| formula | symmetry | system | method | remark | result | measured |
|---|---|---|---|---|---|---|
| L12 PtAu3 | Pm-3m | - | PET-OMAD-S (machine-learned potential) | - | cell volume per atom 16.4 Å³/atom | - |
| cubic boron monoarsenide | - | - | GW (G0W0 from PBE) | - | theoretical energy gap 1.78 eV | band gap = 1.82 eV (cubic (zinc blende), single crystal, 300 K, UV-visible absorption) |
| HfGeS | P4/nmm, no. 129 | - | DFT-PBEsol | - | elastic stiffness c44 81.77 GPa; maximum zone-centre phonon frequency ω_max of the modelled cell 316.4 1/cm; Poisson's ratio νH in the Hill approximation 0.231; polycrystalline P-wave velocity 5.308 km/s; polycrystalline transverse sound velocity 3.140 km/s; θD from elastic constants 403.9 K | - |
| HfSiC₂ | R3m, no. 160 | (0001) plane strained biaxially by +2.4% | DFT-PBE | doubtful | electron band mass 0.51 mₑ | - |